First-principles data

hybrid DFT (HSE06) predicts that Al4As4GaInP2 [Cm] has a theoretical bandgap of 1.91 eV.
In the lab, GaN (wurtzite, P63mc) shows a band gap of 3.4 eV (at Γ). hybrid DFT (HSE06) predicts that rock-salt gallium nitride has a theoretical bandgap of 1.94 eV.
DFT-PBEsol gives Ag3Co6Ru [P3m1] (+2.4% strain applied along the [1-100] axis) a V/N of 12.8 Å³ per atom.
hybrid DFT (HSE06) predicts that F6GePd [R-3m] has a V/N of 16.3 Å³ per atom.
DFT-PBEsol gives Ag2Au5Mg [I4/mmm] ((100)-plane biaxial strain: +0.75%) a density of states within about 0.2 eV of the Fermi energy of 0.281 states/eV per atom, a strain energy E_s of 0.514 meV per atom and an average in-plane normal stress (+ tensile, − compressive) of 0.756 GPa.
HISS predicts that Al7Co5 [Amm2] (under +4.5% shear between [100] and [010]) (remark: doubtful: the cells may be in different spin or electronic states, so their differences needn't come from the stated change) has a magnetic moment of 0.52 Bohr magnetons per atom.
MACE-MPA-0 (machine-learned potential) gives Cu2ZnCl4 [I-42m] a wavenumber of the lowest-lying optical phonon at the Brillouin zone centre (negative if imaginary) of 42.53 cm-1.
DFT-PBEsol predicts that Al5Ni6Pb [Cmmm] has an E_form of -0.44 eV per atom.
hybrid DFT (HSE06) predicts that As2F2FeO8V [P-1] has a magnetic moment of 0.36 Bohr magnetons per atom.
DFT (r2SCAN) predicts that CaCu6Si2 [P4/mmm] has a V/N of 14.0 Å³ per atom.
DSH gives FGeSr [R-3m] (under +4.5% shear between [1-100] and [11-20]) a theoretical lowest direct bandgap of 1.137 eV.
In the lab, unstrained Co3V (P6/mmm) shows a volume of 11.21 Å³/atom (diffraction). MEAM (force field) gives L12 Co3V ((001)-plane biaxial strain: +1.6%) a V/N of 11.3 Å³ per atom.
When CsI3 (orthorhombic, Pnma) is measured, the formation enthalpy is -361 kJ/mol. PET-OMat-S (machine-learned potential) predicts that cesium triiodide (CsI3) [R-3m] has an E_form of -0.97 eV per atom.
GFN1-xTB (tight binding) predicts that PtTi7 [Fm-3m] has a wavenumber of the lowest-lying optical phonon at the Brillouin zone centre (negative if imaginary) of 88.01 cm-1.
r²SCAN+D3(BJ) predicts that C8H2I4O4 [C2/m] (remark: without LO-TO splitting) has a top zone-centre optical mode of 2681 cm-1.
DFT-PBEsol predicts that Al6CoCuPt4 [I4/mmm] ((001)-plane biaxial strain: +0.5%) has a theoretical bandgap of 0.00 eV.